formula  space group  case  method  remark  result  observed
ScHfSn  #194  -  DFT-r2SCAN  -  maximum on-site magnetic moment 0.27 Bohr magnetons; spontaneous magnetization 0.12 T; absolute spin polarisation at the Fermi level 18 %; energetic preference for ferromagnetism over the lowest-lying alternative ordering 5 meV per magnetic atom  -
La₂Ni₂In  #55  -  r²SCAN+rVV10  -  B0 69 GPa  -
NdGaSb₂  #122  (114) facet  DFT-r2SCAN  -  γ_surf 0.68 J/m²  -
TiCr₂  #227  dilute Sn solute  DFT-r2SCAN  -  dilute heat of solution of Sn 0.64 eV; Sn solution enthalpy at saturation 1.96 eV; lattice volume change per dissolved tin atom 2.3 Å³  -
InTe  #194  -  r²SCAN+rVV10  -  modulus of rigidity (G) 13 GPa; Young's modulus (Y) 33 GPa  -
ErPt5  P6/mmm  -  DFT-r2SCAN  -  mean atomic volume 17.9 Å^3/atom  -
Ca₁₁Si₉As₁₆  #1  -  DFT-HSE06  -  calculated band-gap energy 1.18 eV  -
Cs2UO4  I4/mmm  -  DFT-HSE06  -  calculated smallest direct gap 3.80 eV; bandgap calculated with spin–orbit coupling (SOC) 2.99 eV  -
Nb₂Ni₃Si  #194  -  DFT-r2SCAN  -  elongation of the Wulff polyhedron 1; flatness of the equilibrium crystal shape 1; mean specific surface energy of the Wulff polyhedron 2.57 J/m²; energy of formation for a particle 5 nanometres in size -0.248 eV per atom; ECS sphericity 0.98  -
Sr2ZnTeO6  C2/m  -  DFT-HSE06  -  calculated smallest direct gap 3.46 eV  band gap 4.14 eV (powder, 298 K, diffuse reflectance)
Al₃₁VO₄₈  #146  -  DFT-r2SCAN  the magnetic order is undecided  net magnetic moment μ 0.03 μB per atom  -
TlCdI3  Pnma  (001) surface  r²SCAN+rVV10  -  EA (semi-local DFT) 3.61 eV; semilocal ionization energy 6.03 eV  -
Pd₅S₂  #15  -  DFT-r2SCAN  -  modulus of rigidity (G) 26 GPa; Young's modulus (Y) 73 GPa  -
Y3Pd(PO4)4  P1  -  DFT-r2SCAN  -  mass density 4.53 g/cc; decomposition energy ΔEd (compound minus competing phases) 75 meV per atom; cohesion energy 5.91 eV per atom  -
Sn(PO4)F  Pnma  -  DFT-HSE06  -  calculated band-gap energy 4.96 eV  -
monoclinic BiMnO₃  #15  -  r²SCAN+U  -  B0 105 GPa  -
gamma-PbGe₄O₉  -  -  DFT-r2SCAN  -  mean atomic volume 12.8 Å^3/atom  volume 12.59 Å³/atom (diffraction)
In₃AlAs₄  #215  -  r²SCAN+rVV10  -  net magnetic moment μ 0.00 μB per atom  -
Rh₁₈Zn₁₀SiB₈  #127  -  DFT-r2SCAN  -  mass density 9.77 g/cc; decomposition energy ΔEd (compound minus competing phases) 11 meV per atom; cohesion energy 5.01 eV per atom; DOS at the Fermi level 0.25 per eV per atom  -
Sc₁₀Ge₃Sb₃  #189  -  r²SCAN+rVV10  -  net magnetic moment μ 0.00 μB per atom  -
MgZn₃Te₄  #215  -  r²SCAN+rVV10  -  mean atomic volume 29.4 Å^3/atom  -
Ra₂Ti₃Nb₄O₁₈  #14  F-on-O substitution  the study of a defect in HSE06 (on r²SCAN's structures)  -  HSE06-calculated depth ΔE of the deepest defect level from the closer of Ec and Ev 0.25 eV; impurity donor depth below the bottom of the conduction band with the HSE06 hybrid functional 0.25 eV  -
Pd₇In₅  #12  (001) facet, same facet, different termination  DFT-r2SCAN  -  γ_surf 0.93 J/m²  -
ZrRh₃B  #221  (310) facet  r²SCAN+rVV10  -  work function 4.53 eV  -